Simulation summary

B2 La1 Ti2 (#139) / PBEsol / enthalpy of formation: -0.12 eV atom⁻¹
Bi1 Cd1 Sc1 (#129) / HSE06 (remark: doubtful: it includes the strain energy of another functional's geometry) / enthalpy of formation: -0.43 eV atom⁻¹
C₁₀H₄N₄S₄ (#14) / rVV10 / enthalpy of formation: 0.06 eV atom⁻¹
Hg4 Pb4 S7 Se1 (#156) / r2SCAN / enthalpy of formation: -0.32 eV atom⁻¹
Ga2 Mo1 Ta2 (#127) / PET-OMAD-S (machine-learned potential) / enthalpy of formation: -0.23 eV atom⁻¹
Cd3 Mg1 Se1 Te3 (#160) / LDA / enthalpy of formation: -0.50 eV atom⁻¹
Al4 As4 Ga1 In1 P2 (#12) / r2SCAN / enthalpy of formation: -0.21 eV atom⁻¹
Cr2 Ta1 (#227) / PET-OMat-S (machine-learned potential) / enthalpy of formation: -0.13 eV atom⁻¹ [expt.: formation enthalpy = -26.99 kJ/mol (298 K, heat capacity combined with earlier thermochemical measurements)]
Ga1 In2 N3 Sc9 (#164) / LAK (remark: doubtful: it includes the strain energy of another functional's geometry) / enthalpy of formation: -1.18 eV atom⁻¹
Ta4WCr3N4 (Amm2) / optB86b-vdW (remark: doubtful: it includes the strain energy of another functional's geometry) / enthalpy of formation: -0.89 eV atom⁻¹
Pb3 Sn1 Te5 Zn1 (#160) / r2SCAN (remark: doubtful: it includes the strain energy of another functional's geometry) / enthalpy of formation: -0.37 eV atom⁻¹
Co1 Hf1 Mn1 Sn1 (#216) / PBEsol / enthalpy of formation: -0.26 eV atom⁻¹
Hf1 N1 Ta2 (#129) / HSE06 / enthalpy of formation: -0.87 eV atom⁻¹
Ag2 Cd1 Ge1 S3 Se1 (#8) / BLYP (remark: doubtful: it includes the strain energy of another functional's geometry) / enthalpy of formation: -0.34 eV atom⁻¹
Al1 Au3 Mn2 (#99) / LDA (remark: doubtful: it includes the strain energy of another functional's geometry) / enthalpy of formation: 0.05 eV atom⁻¹
HgZnSeTe (P1), P1 order with 58% unlike pairs / HSE06 / enthalpy of formation: -0.50 eV atom⁻¹
Ag1 Cu3 Rh2 (#123) / HSE06 (remark: doubtful) / enthalpy of formation: 0.09 eV atom⁻¹
Hg3 Pb2 Se1 Te4 (#71) / PET-OMat-S (machine-learned potential) / enthalpy of formation: -0.16 eV atom⁻¹
CrPt5P (P4/mmm) / MACE-MPA-0 (machine-learned potential) / enthalpy of formation: -0.31 eV atom⁻¹
Sr₃Al₂O₆ (tristrontium aluminate) (#139) / PBEsol+D3(BJ) (remark: doubtful: it includes the strain energy of another functional's geometry) / enthalpy of formation: -3.18 eV atom⁻¹ [expt.: Sr3Al2O6 (Pa-3): formation enthalpy = -844.79 kcal/mol (298 K)]
Ge1 Si3 Ti4 (#10) / PBEsol / enthalpy of formation: -0.60 eV atom⁻¹
Ag1 Al1 Cd2 Se4 (#1), P1 configuration, 50% heteroatomic pairs / PBEsol / enthalpy of formation: -0.52 eV atom⁻¹
Sc5Al (P-62m) / HSE06 (remark: doubtful: it includes the strain energy of another functional's geometry) / enthalpy of formation: -0.12 eV atom⁻¹
Al2 Hg1 Ni3 (#123) / RPA@r2SCAN / enthalpy of formation: -0.38 eV atom⁻¹
IrAsTe (Pmn21) / WC (remark: doubtful: it includes the strain energy of another functional's geometry) / enthalpy of formation: -0.42 eV atom⁻¹
Ba1 Ge1 Hg1 (#194) / SCAN (remark: doubtful: it includes the strain energy of another functional's geometry) / enthalpy of formation: -0.69 eV atom⁻¹
C1 Cu4 S1 Sr1 (#187) / r2SCAN / enthalpy of formation: 0.42 eV atom⁻¹
USb2 (Pnma) / PET-OMat-S (machine-learned potential) / enthalpy of formation: -0.23 eV atom⁻¹ [expt.: USb2 (P4/nmm): formation enthalpy = -176 kJ/mol, or -0.608 eV/atom (298 K)]
C3Te8 (P-1) / rev-vdW-DF2 / enthalpy of formation: 0.58 eV atom⁻¹
Al7 Mo6 (#166) / HSE06 / enthalpy of formation: -0.10 eV atom⁻¹
Ru4SiGe (Pmn21) / r2SCAN+rVV10 / enthalpy of formation: -0.25 eV atom⁻¹
Al2 In1 (#164) / r2SCAN / enthalpy of formation: 0.19 eV atom⁻¹